First-principles data

r²SCAN predicts that Ba<sub>3</sub>HfSn<sub>2</sub>O<sub>9</sub> (No. 123) (-3% isotropic strain within the (001) plane) has a cell length a of 4.026 Å, a lattice parameter c of 12.64 Å, a mass density of 7.876 g/cm³, a ⟨d<sub>NN</sub>⟩ of 2.198 Å, a shortest Ba–X distance (X in the first shell) of 2.847 Å and a maximum distance from Ba to its first-shell neighbors of 2.925 Å. PBE predicts that Ba<sub>3</sub>ZrNbSnO<sub>9</sub> (No. 38) has a cell length a of 4.179 Å, a unit-cell edge length b of 5.906 Å, a lattice parameter c of 17.70 Å, a mass density of 6.529 g/cm³ and a ⟨d<sub>NN</sub>⟩ of 2.240 Å. PBEsol gives Pb<sub>4</sub>Sn<sub>2</sub>Sb<sub>2</sub>O<sub>13</sub> (No. 44) a cell volume per atom of 14.2 Å3/atom. MACE-MPA-0 (machine-learned potential) predicts that WMoN<sub>2</sub> (No. 146) (-1.2% isotropic strain within the (11-20) plane) has an elastic strain energy of 7.686 meV/atom and a mean in-plane stress σ<sub>∥</sub> (positive = tensile) of -10.45 GPa. GW (G₀W₀@PBE) predicts that antifluorite Mg<sub>2</sub>Ge (No. 225) has a calculated band gap of 0.56 eV. Measurements on it find a band gap of 0.57 eV. PET-OMat-S+D3(BJ) (machine-learned potential) predicts that C-type Lu<sub>2</sub>Si<sub>2</sub>O<sub>7</sub> (at the lattice parameters of Sc<sub>2</sub>Si<sub>2</sub>O<sub>7</sub>) has a min. optical phonon freq. at Γ (imag. as negative) of 88.84 cm-1. PBE gives GeSi<sub>3</sub>O<sub>8</sub> (No. 65) a ΔE<sub>f</sub> of -2.35 eV/atom. PBEsol predicts that InGaPSb (No. 156) (at the lattice parameters of InGaAsSb) (remark: without LO-TO splitting) has a highest-frequency Γ mode without LO–TO splitting of 304 cm-1. PBE predicts that GeSiO<sub>3</sub> (No. 38) has an effective mass of electrons of 0.57 m₀. PBE gives KScTi<sub>2</sub>O<sub>6</sub> (No. 25) a cell length a of 3.491 Å, a unit-cell edge length b of 7.552 Å, a lattice parameter c of 4.886 Å, a mass density of 3.554 g/cm³ and a ⟨d<sub>NN</sub>⟩ of 1.963 Å. PBEsol predicts that a sheet of Zr2TaNbS4Se4 (+1.5% biaxial strain in its plane) (remark: doubtful) has an E<sub>vac</sub> − E<sub>F</sub> of 5.26 eV. PBE gives Al<sub>4</sub>Cr<sub>3</sub>C<sub>6</sub> (No. 166) (at the lattice parameters of Al<sub>4</sub>Ta<sub>3</sub>C<sub>6</sub>) a near-Fermi-level density of states (DOS, window half-width ≈ 0.4 eV) of 0.386 states/eV per atom, a spin polarization P close to the Fermi level of 45.62 % and a maximum spin magnetic moment on a single atom of 2.215 μ_B. PBE predicts that KSrVO4 (Pnma) (+3% biaxial strain in the (100) plane) has a calculated band gap of 3.71 eV. PET-OMat-S (machine-learned potential) gives HfTiSi (No. 216) a ΔE<sub>f</sub> of 0.46 eV/atom. PBEsol predicts that TiPd<sub>6</sub>Ge<sub>3</sub>Si<sub>3</sub> (No. 187) has a cell volume per atom of 15.3 Å3/atom. PBEsol gives cubic sodium tungsten bronze (NaWO<sub>3</sub>) a ΔE<sub>f</sub> of -2.17 eV/atom. r²SCAN gives HfZrTi<sub>4</sub>N<sub>6</sub> (No. 12) (+2.4% axial strain in the [001] direction) a near-Fermi-level density of states (DOS, window half-width ≈ 0.4 eV) of 0.379 states/eV per atom, an elastic strain energy of 7.356 meV/atom and a stress along the uniaxial loading direction (positive for tension) of 9.463 GPa. PBEsol0 gives B<sub>4</sub>P<sub>2</sub>AsSb (No. 25) a calculated direct band gap of 2.137 eV. rSCAN predicts that MgZnO<sub>2</sub> (No. 156) (remark: doubtful: it includes the strain energy of another functional's geometry) has a ΔE (vs. P-6m2 phase) of -1.55 meV/atom. PBE gives alpha-quartz SiO2 (P3221) (+3% biaxial strain in the (0001) plane) (remark: without LO-TO splitting) a highest-frequency Γ mode without LO–TO splitting of 1145 cm-1. Experiment gives unstrained SiO2 (P3221) a highest zone-centre phonon of 1157 cm⁻¹ (1.5 K, infrared reflectivity fit). MACE-MPA-0 (machine-learned potential) gives Au<sub>2</sub>AgSn (No. 38) (+3% axial strain in the [001] direction) a cell volume per atom of 19.7 Å3/atom. BLYP predicts that Ta<sub>3</sub>Ga (No. 223) has a ΔE<sub>f</sub> of 0.00 eV/atom. HSE06 gives KRbMn2F6 (Fm-3m) a magnetic moment per atom of 0.00 μ_B/atom. GW (G₀W₀@LDA) gives HfZrO<sub>4</sub> (No. 115) (+1.5% isotropic strain within the (001) plane) a calculated direct band gap of 5.879 eV.